We ran r2SCAN meta-GGA on chalcopyrite magnesium silicon nitride (space group I-42d) and found that its elastic constant C33 is 214.6 GPa, its elastic constant C44 is 184.4 GPa, its Poisson's ratio (Hill average) is 0.262, its longitudinal speed of sound in a polycrystal is 10.28 km/s, its transverse speed of sound in a polycrystal is 5.837 km/s and its elastic Debye temperature is 881.2 K. In the lab, MgSiN2 (Pna21) shows a Poisson's ratio of 0.246 (powder), a longitudinal speed of sound of 10.33 km/s (polycrystal), a transverse speed of sound of 5.99 km/s (polycrystal) and a Debye temperature of 900 K (polycrystal, from elastic constants).
We ran rVV10 on ReSSe (space group P3m1) and found that its elastic constant C33 is 61.89 GPa, its elastic constant C44 is 13.55 GPa and its Poisson's ratio (Hill average) is 0.316.
When MgZr2Rh3 (space group P4/mmm) is calculated with DFT (PBEsol), the elastic constant C33 is 228.3 GPa, the elastic constant C44 is 53.97 GPa, the Drude plasma energy (mean over directions) is 4.093 eV, the Drude plasma energy (in the basal plane) is 4.588 eV, the Drude plasma energy (along c) is 2.853 eV and the resistivity times mean free path, ρλ (mean over directions) is 13.52 10⁻¹⁶ Ω m².
When BaIr2Sb2 (space group I4/mmm) is calculated with DFT (PBEsol), the elastic constant C33 is 80.69 GPa, the elastic constant C44 is 32.43 GPa, the Poisson's ratio (Hill average) is 0.291, the longitudinal speed of sound in a polycrystal is 3.453 km/s, the transverse speed of sound in a polycrystal is 1.873 km/s and the elastic Debye temperature is 215.3 K.
When Na2MgH4 (space group I4/mmm) is calculated with DFT (PBEsol), the elastic constant C33 is 59.85 GPa, the elastic constant C44 is 26.29 GPa, the Poisson's ratio (Hill average) is 0.198, the longitudinal speed of sound in a polycrystal is 6.648 km/s, the transverse speed of sound in a polycrystal is 4.079 km/s and the elastic Debye temperature is 581.6 K.
We ran DFT (PBEsol) on Ca2AgInSe4 (space group I-42m) and found that its elastic constant C33 is 48.70 GPa, its elastic constant C44 is 2.99 GPa, its Poisson's ratio (Hill average) is 0.449, its longitudinal speed of sound in a polycrystal is 3.379 km/s, its transverse speed of sound in a polycrystal is 1.033 km/s and its elastic Debye temperature is 111.8 K.
We ran DFT (PBEsol) on SrNiGa3 (space group I4mm) and found that its elastic constant C33 is 116.1 GPa, its elastic constant C44 is 42.15 GPa, its Drude plasma energy (mean over directions) is 5.477 eV, its Drude plasma energy (in the basal plane) is 5.659 eV, its Drude plasma energy (along c) is 5.095 eV and its resistivity times mean free path, ρλ (mean over directions) is 11.19 10⁻¹⁶ Ω m².
We ran DFT (PBEsol) on BaScNi2Si2 (space group P4mm) and found that its elastic constant C33 is 48.10 GPa, its elastic constant C44 is 23.56 GPa, its Drude plasma energy (mean over directions) is 3.215 eV, its Drude plasma energy (in the basal plane) is 3.760 eV, its Drude plasma energy (along c) is 1.654 eV and its resistivity times mean free path, ρλ (mean over directions) is 15.81 10⁻¹⁶ Ω m².
When NaAlSnS4 (space group I-4) is calculated with DFT (PBEsol), the elastic constant C33 is 21.38 GPa, the elastic constant C44 is 13.92 GPa, the Poisson's ratio (Hill average) is 0.291, the longitudinal speed of sound in a polycrystal is 3.536 km/s, the transverse speed of sound in a polycrystal is 1.921 km/s and the elastic Debye temperature is 217.5 K.
When SrCaCu2Si2 (space group P4mm) is calculated with HSE06 hybrid DFT, the elastic constant C33 is 66.96 GPa, the elastic constant C44 is 35.68 GPa, the Poisson's ratio (Hill average) is 0.226, the longitudinal speed of sound in a polycrystal is 4.963 km/s, the transverse speed of sound in a polycrystal is 2.952 km/s and the elastic Debye temperature is 353.9 K.
When Ge3C (space group R3m) is calculated with GFN1-xTB (tight binding), the elastic constant C33 is 197.7 GPa, the elastic constant C44 is 38.12 GPa, the Poisson's ratio (Hill average) is 0.358, the Vickers hardness (empirical estimate) is 4.407 GPa, the longitudinal speed of sound in a polycrystal is 5.080 km/s and the transverse speed of sound in a polycrystal is 2.385 km/s.
We ran DFT (PBEsol) on KCdPO4 (space group I-4) and found that its elastic constant C33 is 52.03 GPa, its elastic constant C44 is 6.90 GPa, its Poisson's ratio (Hill average) is 0.401, its longitudinal speed of sound in a polycrystal is 4.301 km/s, its transverse speed of sound in a polycrystal is 1.748 km/s and its elastic Debye temperature is 225.8 K.